Computed values

Task: estimate the DFT-PBEsol result for CaLa2PtAl3Ge2 [Amm2].
Answer: ρ(300 K) 94.8 μΩ·cm

Q: What does DFT-r2SCAN give for HfRh4Zn2Ga [P4/mmm]?
A: The ρ(300 K) is 7.8 μΩ·cm.

Q: What does DFT-PBEsol give for W2Ti2Si3Ge [Pm]?
A: The ρ(300 K) is 18.4 μΩ·cm.

Q: What does DFT-PBEsol give for Hf2GaN [R3m] (at p = 5 GPa)?
A: The ρ(300 K) is 20.3 μΩ·cm.

Q: What does DFT-r2SCAN give for SrAlPt2Sn [I-4m2]?
A: The ρ(300 K) is 14.9 μΩ·cm.

Task: estimate the DFT-r2SCAN result for Zr2Mo3Al [R-3m].
Answer: ρ(300 K) 25.8 μΩ·cm

Task: estimate the DFT-PBEsol result for Ti5Ru [P4/mmm].
Answer: ρ(300 K) 60.2 μΩ·cm

Q: What does DFT-PBEsol give for Ca2Sn2SbP [P4mm]?
A: The ρ(300 K) is 31.5 μΩ·cm.

Q: What does DFT-r2SCAN give for Mg4CuAg [P4/mmm]?
A: The ρ(300 K) is 4.5 μΩ·cm.

Task: estimate the DFT-PBEsol result for CuAl5 [P-1] (on the lattice of AgAl5).
Answer: ρ(300 K) 7.5 μΩ·cm

Q: What does DFT-PBEsol give for Ru7Pt [Fmm2]?
A: The ρ(300 K) is 10.8 μΩ·cm.

Experiment gives NiB (Cmcm) a resistivity of 50 μΩ cm (295 K).
Q: What does DFT-PBEsol give for NiB (nickel monoboride) [I4_1/amd]?
A: The ρ(300 K) is 31.0 μΩ·cm.